{"compound": "rock salt iron(II) oxide", "system": "using the r2SCAN+U-optimized structure", "method": "PBE0", "calculated least direct gap [eV]": 3.38}
{"compound": "MnP-type platinum monogermanide", "space_group": "Pnma", "method": "r2SCAN+rVV10", "cohesive energy [eV per atom]": 5.57}
{"compound": "NaB15", "space_group": "Imma", "method": "HSEsol", "calculated band gap [eV]": 0.44}
{"compound": "corundum-type Mg₄Ta₂O₉", "space_group": "P-3c1", "method": "HSE06+D3", "remark": "without LO-TO splitting", "highest zone-center phonon frequency [cm-1]": 847, "experimental value": "highest zone-centre phonon 823 cm⁻¹ (powder, 84 K, Raman scattering)"}
{"compound": "Ca₅(BO₃)₃F", "space_group": "Cm", "system": "at the r2SCAN geometry", "method": "DD-r2SCANH", "calculated band gap [eV]": 8.07}
{"compound": "PdCrO₂", "space_group": "R-3m", "method": "r2SCAN0", "elastic constant C33 [GPa]": 609, "elastic constant C44 [GPa]": 52.1, "elastic constant C66 [GPa]": 91.4}
{"compound": "paramelaconite (Cu₄O₃)", "method": "GGA-PBEsol", "lattice constant a [Å]": 5.800, "lattice constant c [Å]": 9.755, "experimental value": "a = 5.837, c = 9.932 Å (diffraction)"}
{"compound": "BaMnF₄ (barium manganese fluoride)", "space_group": "Cmc2₁", "method": "RPBE", "elastic constant C33 [GPa]": 65.9, "elastic constant C44 [GPa]": 10.9, "elastic constant C66 [GPa]": 16.8}
{"compound": "β-pyrochlore CsOs₂O₆", "method": "r2SCAN meta-GGA", "cohesive energy [eV per atom]": 5.13}
{"compound": "Ga₄SnS₇", "space_group": "Pc", "system": "at the r2SCAN geometry", "method": "G₀W₀@r2SCAN", "calculated least direct gap [eV]": 3.95, "experimental value": "band gap 3.1 eV"}
{"compound": "Nb₃Br₈ (triniobium octabromide)", "space_group": "R-3m", "method": "revPBE", "remark": "it relaxed far from the starting structure; in its own antiferromagnetic order", "net magnetic moment [μB/atom]": 0.00}
{"compound": "monoclinic chromium(III) chloride", "method": "DFT-LDA", "remark": "in its own antiferromagnetic order", "net magnetic moment [μB/atom]": 0.00, "experimental value": "CrCl3 (rhombohedral low-temperature phase, R-3): saturation moment per atom 0.75 μB (in a saturating field, 2 K, magnetization)"}
{"compound": "CsCl-type YAu", "method": "r2SCANh", "volume [Å³/atom]": 23.0, "experimental value": "volume 22.54 Å³/atom (diffraction)"}
{"compound": "ZrIr", "space_group": "Pm-3m", "method": "MS2", "net magnetic moment [μB/atom]": 0.00}
{"compound": "Ba₂GdInSe₅", "space_group": "Cmc2₁", "method": "GGA-PBEsol", "spin moment of Gd [μB]": 6.88}
{"compound": "CuFeSe₂ (copper iron selenide)", "space_group": "P-42m", "method": "rev-vdW-DF2", "remark": "in its own antiferromagnetic order", "net magnetic moment [μB/atom]": 0.00}
{"compound": "NaYbS₂", "space_group": "R-3m", "method": "r2SCAN+D3", "formation energy [eV/atom]": -1.95}
{"compound": "α-VIr", "space_group": "Cmmm", "method": "GGA-PBE", "lattice constant a [Å]": 5.819, "lattice constant b [Å]": 6.751, "experimental value": "a = 5.791, b = 6.756, c = 2.796 Å (diffraction, on the paper's own axes)"}
{"compound": "β-MnS", "space_group": "F-43m", "method": "HSE06+D3", "spin moment of Mn [μB]": 4.24, "experimental value": "ordered moment 5 μB (β, for Mn, 4.7 K)"}
{"compound": "CdSb-type zinc monoarsenide", "method": "optB86b-vdW", "lattice constant a [Å]": 5.705, "lattice constant b [Å]": 7.260, "lattice constant c [Å]": 7.558, "experimental value": "a = 5.673, b = 7.275, c = 7.557 Å (300 K, diffraction, on the paper's own axes)"}
{"compound": "MnNb₂O₆ (manganese niobate)", "space_group": "Pbcn", "method": "r2SCAN+D3", "remark": "D3 may have made this false", "volume [Å³/atom]": 11.6, "experimental value": "volume 11.73 Å³/atom (diffraction)"}
{"compound": "Ag₂MoI₄O₁₄", "space_group": "C2/c", "method": "RPBE", "remark": "it relaxed far from the starting structure", "lattice constant a [Å]": 13.881, "lattice constant b [Å]": 7.023, "lattice constant c [Å]": 18.435, "cell angle β [degrees]": 95.46}
{"compound": "A15 Nb3Ge", "space_group": "Pm-3n", "method": "B3LYP", "Debye temperature [K]": 232, "experimental value": "Debye temperature 302 K"}
{"compound": "Pr₃Ga₃Ge₂O₁₀S₃", "space_group": "P-62c", "method": "r2SCANh", "lattice constant a [Å]": 10.081, "lattice constant c [Å]": 7.406}
{"compound": "Nb (niobium)", "method": "optB88-vdW", "volume [Å³/atom]": 18.1, "experimental value": "volume 18.56 Å³/atom (diffraction)"}
{"compound": "Sm₄GaSbS₉", "space_group": "Aea2", "system": "at the r2SCAN geometry", "method": "G₀W₀@r2SCAN", "remark": "4f levels left out", "calculated least direct gap [eV]": 3.52, "experimental value": "band gap 2.23 eV (orthorhombic)"}
{"compound": "cyanospinel potassium tetracyanozincate", "method": "r2SCAN meta-GGA", "formation energy [eV/atom]": -0.20, "experimental value": "formation enthalpy -100 kJ/mol (298 K)"}
{"compound": "Ba2TiGe2O8", "space_group": "Cmm2", "method": "BLYP", "electronic permittivity": 3.38}
{"compound": "antigorite m = 17 (Mg₄₈Si₃₄O₈₅(OH)₆₂)", "method": "r2SCAN0", "calculated least direct gap [eV]": 7.52}
{"compound": "rock salt europium monoxide", "method": "LAK", "spin moment of Eu [μB]": 6.73, "experimental value": "ordered moment 6.9 μB (rock salt, for Eu)"}
{"compound": "rutile manganese(II) fluoride", "space_group": "P4₂/mnm", "method": "r2SCAN+D4", "lattice constant a [Å]": 4.854, "lattice constant c [Å]": 3.290, "experimental value": "a = 4.87, c = 3.31 Å (tetragonal)"}
{"compound": "1T-chromium ditelluride", "space_group": "P-3m1", "method": "BEEF-vdW", "longitudinal speed of sound [km/s]": 2.77, "transverse speed of sound [km/s]": 1.45, "Debye temperature [K]": 156}